First-principles data

compound  space group  system  theory  result  experiment
niobium iron antimonide (NbFeSb)  Pnma  -  r2SCAN  incompressibility 130 GPa  -
tetragonal LiMnO2  I41/amd  -  r2SCANh  average volume per atom 9.1 Å3/atom  volume = 9.22 Å³/atom (diffraction)
AuTi2N  P4/nmm  (001) face  r2SCAN  work function φ 4.37 eV  -
HfSnB  P$\bar{3}$m1  -  r2SCAN  average surface energy of the equilibrium crystal shape 0.90 J m-2; proportion of the equilibrium particle surface occupied by the dominant facet type 60 %; Wulff shape flatness 2.78; elongation of the equilibrium crystal shape 1; degree of sphericity of the equilibrium crystal habit 0.75; formation energy E$_f$ of 5 nm NPs -0.414 eV/atom  -
GdLu$_2$H$_3$O$_3$  Pnma  -  an estimate of Ce³⁺'s light (PBEsol ΔSCF and a learned potential's force constants)  estimated Ce³⁺ Stokes shift 0.32 eV; est. emission FWHM per band (Ce³⁺ doublet, 300 K) 290 meV  -
stannite-type copper zinc silicon sulfide  -  -  r2SCAN  crystallographic density D$_x$ 4.05 g/cm^3; E$_{hull}$ (compound itself excluded from the hull) -12 meV atom⁻¹; cohesion energy 3.89 eV/atom  Cu2ZnSiS4 (β, orthorhombic): density = 3.981 g/cm³ (180 K, X-ray density)
RbBaScWO6  F-43m  -  r2SCAN  net spin moment 0.00 Bohr magnetons per atom  -
Cu$_2$ZrSe$_3$  C2/m  -  r2SCAN  E$_f$ -0.89 eV/atom  -
magnesium bismuthate (Bi$_2$MgO$_6$)  P$\bar{3}$1m  -  r2SCAN+rVV10  net spin moment 0.00 Bohr magnetons per atom  -
SrSnAs$_2$  R$\bar{3}$m  -  r2SCAN+rVV10  formation energy of the most stable exchange antisite pair 0.21 eV  -
MgBe$_3$Te$_4$  Pmn2$_1$  -  HSE06  theoretical energy band gap 3.03 eV  -
Cu3TmBa2O6  P4/mmm  -  r2SCAN  crystallographic density D$_x$ 6.96 g/cm^3; E$_{hull}$ (compound itself excluded from the hull) -5 meV atom⁻¹  -